DFT results

Ba2FeO3 [Immm] by HISS (remark: doubtful: it relaxed to a cell whose proportions differ from the given one's by over 8%) -> magnetic moment per atom 0.67 Bohr magnetons per atom
Ti3Mn2Fe [P4/mmm] by PBEsol -> magnetic moment per atom 0.17 Bohr magnetons per atom
L10 FePt by r2SCAN -> magnetic moment per atom 1.77 Bohr magnetons per atom [measured: net moment = 1.7 μB/atom]
ilmenite NiTiO3 [R-3], +4.5% uniaxial strain along [1-100] by r2SCAN0 (remark: not the ground state) -> magnetic moment per atom 0.40 Bohr magnetons per atom [measured: unstrained NiTiO3 (R-3): saturation moment per atom = 0.446 μB (in a saturating field, 1.5 K, pulsed-field magnetisation)]
MnGe [P2_13], at 15 GPa by PBEsol -> magnetic moment per atom 0.49 Bohr magnetons per atom [measured: MnGe (B20, P213) at ambient pressure: saturation moment per atom = 0.95 μB (in a saturating field, 5 K, approximate; field-induced technical saturation above about 13 T, helimagnet, magnetization curves)]
Co4Al2InGe [Pmmm] by HSE06 -> magnetic moment per atom 0.43 Bohr magnetons per atom
ordered Sr0.5Ca0.5Fe2Ge2 [Cmmm] by optB88-vdW -> magnetic moment per atom 0.64 Bohr magnetons per atom
PrAuPb [P6_3mc] by HSEsol -> magnetic moment per atom 0.68 Bohr magnetons per atom
LaEu3Po4 [Pm-3m] by PBEsol -> magnetic moment per atom 2.63 Bohr magnetons per atom
TiRhNiCu [Pmmm], on the lattice of HfRhNiCu by HSE06 -> magnetic moment per atom 0.01 Bohr magnetons per atom
TaWCo4 [Cmmm] by PBEsol -> magnetic moment per atom 0.39 Bohr magnetons per atom
VCo [Pm-3m], on the lattice of VRu by TM -> magnetic moment per atom 0.98 Bohr magnetons per atom
CrGe4 [Im-3m] by LDA -> magnetic moment per atom 0.32 Bohr magnetons per atom
AgMn2InTe4 [I-42m], +1.5% biaxial strain in the (001) plane by MS0 -> magnetic moment per atom 0.00 Bohr magnetons per atom
NaNiCl3 [R-3] by PBEsol+U+SOC -> magnetic moment per atom 0.40 Bohr magnetons per atom
NbCo2Zn [Fm-3m] by LDA -> magnetic moment per atom 0.00 Bohr magnetons per atom